Simulation summary

SCAN predicts that RuTa (C2/c) has a mean density of states in a window of roughly ±0.4 eV centred on E_F of 0.659 states/eV per atom. LDA gives the (010) surface of Ba3Ag4Sn2 (C2/m) (9.6 Å film) (remark: doubtful: it includes the strain energy of another functional's geometry) a surface energy σ of 0.9 J m-2. PBEsol gives NiPtBa2 (R3m) a mean density of states in a window of roughly ±0.2 eV centred on E_F of 0.901 states/eV per atom, an average Fermi velocity of 2.101 10⁵ m/s, a spin polarisation near the Fermi level of -5.11 % and a largest local magnetic moment (spin contribution) of 0.124 μB. BLYP predicts that silicon substituting for arsenic (site 3 of 6) in Al5In2As6Sb (R3m) (4.17% Si substitution) has a theoretical energy gap between occupied and unoccupied states of 0.000 eV. PBEsol predicts that vanadium substituting for titanium (site 2 of 2) in Ti4LaCa3O12 (Pm) (substitution level 1/8) (remark: doubtful: two programs disagree under PBEsol) has a largest local magnetic moment (spin contribution) of 1.274 μB. r2SCAN predicts that Bi substituting for Mo in W2MoTe6 (P-6m2) (1 in 4) (remark: doubtful: the moment doesn't fit the electron count, so bands are partly filled on this k-mesh) has a theoretical energy gap between occupied and unoccupied states of 0.000 eV. HSE06 predicts that PaCs2F7 (C2/c) has an E_f of -3.7 eV per atom. HISS predicts that the (001) surface of YCu4 (I4/mmm) (8.9 Å film) (remark: doubtful: it includes the strain energy of another functional's geometry) has a surface energy σ of 1.2 J m-2. r²SCAN+SOC gives a (10-10)-oriented surface of PtSc6Se2 (P-62m) (film 6.5 angstroms in thickness) an E_vac − E_F of 3.2 eV. HSE06 gives a (101)-oriented surface of WHf2Si2 (P4/mbm) (film 13.0 angstroms in thickness) (remark: doubtful: it includes the strain energy of another functional's geometry) a surface energy σ of 2.7 J m-2. optB86b-vdW gives a zinc substitutional in hcp Au (P63/mmc) (substitution level 1/36) (remark: doubtful: it includes the strain energy of another functional's geometry) an energy of substitution of -0.6 eV. HISS predicts that Cu5Pd4 (I4/mmm) has a theoretical electronic band gap of 0.0 eV. PBEsol gives Al3IrLa (I4mm) a softest optical mode frequency at q = 0 (negative if unstable) of 68.58 1/cm. r²SCAN+rVV10 gives neutral antisite nickel on the rhenium sublattice in Re2NiO8 (P-3m1) (33-atom supercell) a net spin magnetization integrated over the cell of 7 μB and a largest local magnetic moment (spin contribution) of 1.704 μB. HSE06 predicts that a (11-20)-oriented surface of ordered CaZnSi0.5Ge0.5 (P-6m2) (film 6.3 angstroms in thickness) has a theoretical electronic band gap of 0.0 eV. MS-PBEl gives HgCdMgS3 (Imm2) (remark: doubtful: it includes the strain energy of another functional's geometry) an E_f of -0.7 eV per atom. HSE06 predicts that VAgK2S4 (Fddd) has a lattice parameter a of 5.844 Å, a b of 13.17 Å, a unit-cell edge length c of 22.48 Å, a ρ of 2.804 g/cm3, an average nearest-neighbor distance of 2.486 Å and a minimum distance between any two atoms of 2.154 Å. In experiments on it, a = 5.807, b = 12.939, c = 22.296 Å (diffraction, on the paper's own axes). PBEsol gives Si4C3Ge (Pmn21) a mean density of states in a window of roughly ±0.4 eV centred on E_F of 0.133 states/eV per atom. BEEF-vdW predicts that arsenic substituting for tellurium in Cs6OTe2 (Fm-3m) (25% As substitution) has a net spin magnetization integrated over the cell of 1 μB. PET-MAD-S 1.6 (machine-learned potential) gives boron substituting for carbon (next to 3 Ta and 3 V) in VTaHfC2 (R3m) (substitution level 1/14) an energy of substitution of 0.3 eV. HLE17 predicts that a film, in (110) orientation, of Al2SbBi (thickness ~9 Å, As replacing the outermost Bi atoms) has an E_vac − E_CBM of 4.7 eV. SevenNet-l3i5 (machine-learned potential) predicts that a (100)-oriented surface of PtIrTiMg (I-4m2) (film 10.3 angstroms in thickness) has a surface energy σ of 1.3 J m-2. optB88-vdW gives zinc substituting for niobium (5-fold site) in γ-Nb4N3 (substitution level 1/20) a mean density of states in a window of roughly ±0.4 eV centred on E_F of 0.409 states/eV per atom. PET-MAD-S 1.6 (machine-learned potential) gives sulfur substituting for antimony in ordered Ga0.5Al1.5NSb (Cmm2) (substitution level 1/8) an energy of substitution of -1.2 eV. HSE06 gives iron substituting for magnesium in güggenite (Cu2MgO3) (substitution level 1/8) a net spin magnetization integrated over the cell of 2 μB and a largest local magnetic moment (spin contribution) of 4.143 μB. HSE06 gives a (100)-oriented surface of AlCuCa (Pnma) (film 10.5 angstroms in thickness) a mean density of states in a window of roughly ±0.2 eV centred on E_F of 0.292 states/eV per atom. r2SCAN gives scandium substituting for tantalum in Co4RhTa (F-43m) (substitution level 1/4) a mean density of states in a window of roughly ±0.4 eV centred on E_F of 1.006 states/eV per atom, a spin polarisation near the Fermi level of -57.52 %, a net spin magnetization integrated over the cell of 28.62 μB and a largest local magnetic moment (spin contribution) of 1.884 μB. r²SCAN+SOC gives HfTlS2F (P21/m) a theoretical electronic band gap of 1.7 eV. HSE06 predicts that the (11-20) surface of BeHgS2 (R3m) (9.3 Å film) has a surface energy σ of 0.1 J m-2. HSEsol gives Y3CBi (P63/mmc) a theoretical electronic band gap of 0.0 eV. PBEsol gives the (100) surface of Zr4NiS8 (C2/m) (12.5 Å film) an average nearest-neighbor distance of 2.410 Å, a geometric slab thickness excluding atomic radii of 12.14 Å and a minimum distance between any two atoms of 2.288 Å. LDA gives a sheet of Sb4STe5 (Cm) (3 layers) (remark: doubtful) an E_vac − E_CBM of 4.4 eV.